FeB-type YPt, (010) surface plane, 9.0 Å film; r2SCAN+rVV10; work function: 3.64 eV
ordered Ge$_{0.5}$Si$_{0.5}$O$_2$ [P2$_1$, monoclinic], (001) surface plane, 21.1 Å film; GGA-PBEsol; surface energy: 1.63 J/m^2
Zr$_2$CSn MAX phase; PET-MAD-S 1.6 (machine-learned potential); heat of formation: -0.92 eV atom⁻¹
ZrSnS$_4$ [P2/m, monoclinic], 2D sheet, 3 layers; optB88-vdW; cleaving energy: 0.43 J/m^2
InBNP [P3m1, trigonal]; PET-MAD-S 1.6 (machine-learned potential); cell volume per atom: 13.9 Å³/atom
body-centered cubic Rb; PET-OMat-S (machine-learned potential); cell volume per atom: 90.2 Å³/atom; vs observed: volume 88.37 Å³/atom (77 K, diffraction)
Ag$_2$ReTcO$_8$ [I-4, tetragonal]; r²SCAN; m$_e$*: 1.26 mₑ
zinc-blende AlP [F-43m], neutral P-on-Al antisite, 54-atom cell; HSE06@PBE; calculated largest spacing between adjacent energy levels near the Fermi level: 0.974 eV; calculated energy gap between occupied and unoccupied states: 0.473 eV; vs observed: undoped AlP (zincblende, F-43m): band gap 2.41 eV (300 K, indirect)